DFT results

Q: What does r2SCAN+rVV10 give for ordered Sn0.25Ge0.75Se0.25Te0.75 (Pm, no. 6) (-1.5% biaxial strain in the (001) plane)?
A: The length of lattice vector a is 4.663 Å, the unit cell dimension b is 4.049 Å, the lattice constant c is 11.70 Å, the density ρ is 6.003 g cm⁻³, the mean distance to the closest neighbouring atom is 2.694 Å and the shortest Ge–X distance (X in the first shell) is 2.518 Å.

Q: What does HSE06 give for SrMgZn2Ge2 (P-3m1, no. 164) (-0.8% biaxial strain in the (0001) plane)?
A: The density of electronic states g(E) within roughly 0.2 eV on either side of the Fermi level is 0.102 states/eV per atom, the strain-induced change in total energy is 1.449 meV/atom and the mean in-plane stress (negative in compression) is -1.345 GPa.

Task: estimate the HSE06 result for Zr2RuAl3 (R-3m, no. 166).
Answer: density of electronic states g(E) within roughly 0.2 eV on either side of the Fermi level 0.578 states/eV per atom, G_Hill 88.37 GPa, Young's modulus (Voigt–Reuss–Hill average) 221.1 GPa, c11 247.4 GPa, c12 96.50 GPa and c13 89.44 GPa

Q: What does PBEsol give for In2SnTeO8 (Cmmm, no. 65)?
A: The frequency of the lowest Γ-point optical mode (negative values denote imaginary frequencies) is 78.72 cm⁻¹.

Task: estimate the PET-MAD-S 1.6+D3(BJ) (machine-learned potential) result for thortveitite (Sc2Si2O7) (at 12 GPa).
Answer: volume 10.7 Å³ per atom
In experiments on Sc2Si2O7 (C2/m) at ambient pressure, the volume is 11.47 Å³/atom (diffraction).

Task: estimate the PET-OMAD-S (machine-learned potential) result for PdAl2Se4 (I-42m).
Answer: G_Hill 12.58 GPa, Young's modulus (Voigt–Reuss–Hill average) 33.75 GPa, c11 53.38 GPa, c12 44.45 GPa, c13 25.14 GPa and c33 38.93 GPa

Q: What does EAM (force field) give for Pt5Au (P4/mmm) (+1.2% biaxial strain in the (001) plane) (remark: without LO-TO splitting)?
A: The ω_max(Γ) is 146 cm⁻¹.

Task: estimate the PBEsol result for YNi3Ga2 (Cmmm, no. 65).
Answer: volume 14.3 Å³ per atom
As measured, YNi3Ga2 (P6/mmm) has a volume of 14.99 Å³/atom (diffraction).

Q: What does PBEsol+DMFT give for B2 CoSi (+1% uniaxial strain along [001], other dimensions held)?
A: The largest lasting magnetic moment of any d shell in the paramagnetic regime is 0.259 μB, the largest instantaneous d-shell magnetic moment is 1.315 μB and the quasiparticle mass renormalisation is 1.449.

Q: What does r²SCAN give for Mg3Sc2O6 (R3m, no. 160)?
A: The computed E_gap is 3.02 eV.

Task: estimate the r²SCAN result for CsKTeBr4I2 (I-4m2, no. 119).
Answer: formation energy from the elements -1.22 eV atom⁻¹

Task: estimate the AM05 result for AgAuSn (I4mm, no. 107).
Answer: volume 19.2 Å³ per atom

Task: estimate the HSE06 result for ordered AlAs0.25Sb0.75 (Amm2, no. 38) (at 2 GPa).
Answer: computed smallest valence-to-conduction band gap at the same k-point 1.203 eV

Q: What does r²SCAN give for TiVAs (P4/nmm, no. 129)?
A: The ρλ along the c-axis is 31.02 10⁻¹⁶ Ω m².

Task: estimate the HSE06 result for B2 TiCu (Pm-3m).
Answer: computed E_gap 0.00 eV

Q: What does PBE0+SOC give for AlN (R3m, no. 160)?
A: The computed smallest valence-to-conduction band gap at the same k-point is 6.287 eV.
In experiments on AlN (F-43m), the smallest direct gap is 5.93 eV (film, spectroscopic ellipsometry).

Q: What does HSE06 give for MgCdS2 (P3m1)?
A: The computed E_gap is 2.87 eV.

Task: estimate the HSE06 result for Cu2InGaSe2O2 (Fmm2).
Answer: volume 17.5 Å³ per atom

Q: What does PET-MAD-S 1.6 (machine-learned potential) give for ordered In0.4Al0.6As (I-4m2, no. 119) (at 1 GPa) (remark: without LO-TO splitting)?
A: The ω_max(Γ) is 385 cm⁻¹.

Q: What does vdW-DF3-opt1 give for MgCd2HgTe4 (P2/m)?
A: The density of electronic states g(E) within roughly 0.2 eV on either side of the Fermi level is 0.415 states/eV per atom.

Q: What does HSE06 give for Ga4Sb3P (P-43m)?
A: The volume is 26.6 Å³ per atom.

Q: What does SevenNet-0 (machine-learned potential) give for CsKH2O2 (P1)?
A: The volume is 17.4 Å³ per atom.

Q: What does HISS give for YCu4Ag (F-43m)?
A: The frequency of the lowest Γ-point optical mode (negative values denote imaginary frequencies) is 104.6 cm⁻¹.

Task: estimate the rSCAN result for Pd2Cu3In (P-62m, no. 189) (remark: doubtful: it includes the strain energy of another functional's geometry).
Answer: formation energy from the elements -0.19 eV atom⁻¹